HSE06 predicts that Hf₂TiN₃ (space group Immm) has an electronic density of states near the Fermi level (within about 0.2 eV) of 0.312 states/eV per atom.

r2SCAN gives Sc₄AsSb₂Bi (space group P2/m) ((001) in-plane biaxial strain of -1.2%) a unit cell dimension a of 7.028 Å, a cell length b of 4.051 Å, a c lattice constant of 7.206 Å, a density of 6.052 g/cc, an average nearest-neighbor distance of 2.852 Å and a shortest Sb–neighbor distance in the first coordination shell of 2.870 Å.

PBEsol predicts that YTaO₄ (space group P4/nbm) has a heat of formation of -3.32 eV per atom. As measured, YTaO4 (M' monoclinic, P2/c) has a formation enthalpy of -2067 kJ/mol (powder, 298 K, oxide melt solution calorimetry with literature oxide enthalpies).

TM predicts that InPS₄ (space group I-4) (+1.5% strain along the [001] axis, no transverse cell relaxation) has a calculated Eg of 2.54 eV. In experiments on unstrained InPS4 (I-4), the band gap is 3.44 eV.

PBEsol predicts that Y₂CuZnAs₂O₂ (space group P-4m2) has an electronic density of states near the Fermi level (within about 0.2 eV) of 0.192 states/eV per atom, a modulus of rigidity (Hill average) of 42.00 GPa, a Young's modulus (Voigt–Reuss–Hill average) of 108.2 GPa, an elastic stiffness constant C11 of 172.8 GPa, an elastic stiffness constant C12 of 64.62 GPa and an elastic stiffness constant C13 of 56.36 GPa.

PBEsol gives Mn₅Ni (space group P-62m) a V/N of 10.3 Å³ per atom.

HSE06 predicts that RbLiSnCl₆ (space group P312) ((0001) in-plane biaxial strain of +1.6%) has a lowest zone-centre optic mode frequency (negative when imaginary) of 43.48 1/cm.

PBEsol predicts that Mg3HgO4 (space group C2/m) has a heat of formation of -2.05 eV per atom.

HSE06 predicts that Ga₅As₄Sb (space group Cm) has an electron band mass of 0.05 mₑ.

optB86b-vdW predicts that TiNbAu (space group P4/nmm) (under uniaxial strain of +2.4% in the [100] direction) has an electronic density of states near the Fermi level (within about 0.2 eV) of 0.937 states/eV per atom, an E_strain of 3.527 meV/atom and a uniaxial tensile stress (negative in compression) of 2.963 GPa.

PBEsol predicts that Li₂AcBSeS₃ (space group Cm) has a mean clamped-ion dielectric constant of 6.228 and a direction-averaged n(0) of 2.495.

r2SCAN+SOC predicts that Li₂CrO₂ (space group P-3m1) (remark: not the ground state) has a net magnetic moment μ of 0.59 Bohr magnetons per atom.

LAK gives GeSiO₄ (space group I4₁md) (under uniaxial strain of +1% in the [110] direction) a calculated direct band gap of 4.371 eV.

PBEsol on HSE06 bands with spin–orbit coupling gives CdZnSeTe (space group Pmm2) ((001) in-plane biaxial strain of +1%) an isotropically averaged electron mobility μe at 300 K of 852.7 cm²/(V s), a mean electron mobility in the plane of strain at 300 K of 848.2 cm²/(V s), a 300 K electron mobility, perpendicular to the plane of strain of 861.6 cm²/(V s), a μh (300 K, directional average) of 115.3 cm²/(V s), an average hole drift mobility in the plane of strain at 300 K of 135.3 cm²/(V s) and a hole mobility perpendicular to the strained plane at 300 K of 75.33 cm²/(V s).

PBEsol gives MgZn2PBr3 (space group Pm) a calculated direct band gap of 1.778 eV.

optB88-vdW predicts that BaMgAl (space group I4/mmm) has an electronic density of states near the Fermi level (within about 0.2 eV) of 0.726 states/eV per atom.

SCAN gives AgPdAu₆ (space group I4/mmm) (remark: doubtful) an electronic density of states near the Fermi level (within about 0.2 eV) of 0.327 states/eV per atom.

HSE06 gives RuCuIn (space group P4/nmm) a heat of formation of 0.02 eV per atom.

r2SCAN gives HfZrTaCu (space group I4/mmm) (remark: doubtful: the cell and its end members may not have kept one structure) an E_mix (ref. HfZr₂Cu and HfTa₂Cu, both P4/mmm) of 37.96 meV/atom.

PET-OMat-S (machine-learned potential) predicts that Nb₄AsP₃ (space group C2) has a lowest zone-centre optic mode frequency (negative when imaginary) of 144.2 1/cm.

LDA+SOC gives B2 LuZn (space group Pm-3m) a V/N of 19.4 Å³ per atom. In experiments on LuZn (Pm-3m), the volume is 21.27 Å³/atom (diffraction).

PET-OMat-S (machine-learned potential) gives Zr₃In (space group Pmmm) a lowest zone-centre optic mode frequency (negative when imaginary) of 107.0 1/cm.

mBEEF gives Al₆P₃AsSb₂ (space group P3m1) (under uniaxial strain of -0.5% in the [0001] direction) an E_strain of 0.279 meV/atom and a uniaxial tensile stress (negative in compression) of -0.736 GPa.

BEEF-vdW predicts that Sr2CaAlN3 (space group P4/mmm) has an electronic density of states near the Fermi level (within about 0.2 eV) of 0.175 states/eV per atom.

PET-MAD-S 1.6 (machine-learned potential) gives Co₃Si (space group P6₃/mmc) ((10-10) in-plane biaxial strain of +3%) a V/N of 10.5 Å³ per atom.

HSE06 predicts that CaCu₂Se₂ (space group C2/m) has a maximum phonon frequency at Γ (simulation cell) of 217.7 1/cm.

PBEsol predicts that BaHfSb₂ (space group R-3m) (fixed BaHfAs₂ cell) has an electronic density of states near the Fermi level (within about 0.2 eV) of 0.239 states/eV per atom and a Fermi velocity averaged over the Fermi surface of 6.531 10⁵ m/s.

PBEsol+DMFT predicts that MgPd5 (space group Cmmm) (at 4.5 GPa) has a highest long-lived on-site d-electron moment in the paramagnetic (PM) phase of 0.062 Bohr magnetons, a largest equal-time local magnetic moment of any d shell of 0.632 Bohr magnetons and a quasiparticle mass enhancement factor m*/mb of 1.101.

PBEsol+U predicts that Cs₂PuBr₆ (space group P-3m1) has a highest spin moment of any atom of 4.236 Bohr magnetons.

HSE06 gives NiB₄ (space group R-3m) ((0001) in-plane biaxial strain of +2%) an electronic density of states near the Fermi level (within about 0.2 eV) of 0.113 states/eV per atom, an E_strain of 7.416 meV/atom and a mean in-plane stress (negative in compression) of 8.200 GPa.

r2SCAN predicts that RbScO₂ (space group P6₃/mmc) has a V/N of 14.6 Å³ per atom. Measurements on RbScO2 (P63/mmc) find a volume of 14.63 Å³/atom (diffraction).

HSE06 predicts that rocksalt BaO ((001) in-plane biaxial strain of -0.5%) has a calculated Eg of 3.23 eV. In the lab, unstrained BaO (rocksalt, Fm-3m) shows a band gap of 4.0 eV.